{"formula": "NbCu5", "sg": "R-3c", "xc": "LDA", "average volume per atom [Å^3/atom]": 12.2}
{"formula": "rock-salt lanthanum nitride", "sg": "No. 225", "case": "-1.2% uniaxial deformation along [001]", "xc": "GGA-PBEsol", "average volume per atom [Å^3/atom]": 18.0, "experiment": "unstrained LaN (Fm-3m): volume = 18.50 Å³/atom (diffraction)"}
{"formula": "L12 PdFe3", "sg": "Pm-3m", "xc": "r²SCAN+rVV10", "average volume per atom [Å^3/atom]": 12.9, "experiment": "volume = 13.91 Å³/atom (diffraction)"}
{"formula": "Mn2Ni4ZnSi", "sg": "No. 166", "xc": "GGA-PBEsol", "average volume per atom [Å^3/atom]": 11.3}